(01-13)-oriented Ga2CaH2 surface [P-3m1] by r2SCAN meta-GGA => work function 3.7 eV
AgCuLi4Ge2 [I-42d] by r2SCAN+rVV10 => shear modulus 39 GPa, Young's modulus 98 GPa
Cu2C3S3 [P-1] by r2SCAN+rVV10 => elongation of the equilibrium shape 1.05, flatness of the equilibrium shape 2.2, share of the equilibrium shape on its main form of face 32 %, mean surface energy of the equilibrium shape 0.49 J/m², formation energy of a 5 nm particle 0.095 eV per atom, sphericity of the equilibrium shape 0.80
(0001)-oriented 1T-PdTe2 surface by RPBE (remark: on (0001), next to Te) => barrier to splitting gaseous O2 in RPBE 0.70 eV, transition-state energy for splitting O2 in RPBE 0.70 eV, energy of O2's fragments side by side in RPBE -0.32 eV
Ca2Al2O5 [Ima2] by G0W0 from r2SCAN => computed band gap by G0W0 6.40 eV
rock salt ZrN [Fm-3m] by r2SCAN meta-GGA => formation energy -1.9 eV per atom; vs expt.: formation enthalpy -87 kcal/mol (298 K)
delafossite RhCuO2 [R-3m] by r2SCAN meta-GGA => electronic permittivity by r2SCAN 9.72
Ti3CaBa2O9 [P4/mmm] by r2SCAN+rVV10, without spin-orbit coupling, over all directions => electron effective mass 0.71 electron masses
(210)-oriented C15 Laves phase Ir2Ce surface by r2SCAN meta-GGA => work function 3.4 eV
CuY3Ge3 [Imm2] by r2SCAN meta-GGA => formation energy -0.8 eV per atom
(11-21)-oriented Ti6O surface [P-31m] by r2SCAN meta-GGA => work function 4.0 eV
(001)-oriented GaIrLa2 surface [Amm2] by r2SCAN+rVV10 => surface energy 0.9 J/m²
Zr3SnN [Cmcm], (150) surface by r2SCAN meta-GGA => surface energy 1.7 J/m²
BaBe2Si2O7 [Pmn21] by r2SCAN meta-GGA => volume 11 Å³ per atom; vs expt.: volume 11.17 Å³/atom (diffraction)
YSbSe3 [Pnma] by DD-RSH-CAM with spin-orbit coupling => computed excess of the least direct gap over the band gap by DD-RSH-CAM 0.07 eV
Na2CN2 [C2/m] by r2SCAN meta-GGA => density 2.25 g/cm³, energy above competing phases -163 meV/atom, cohesive energy 4.46 eV/atom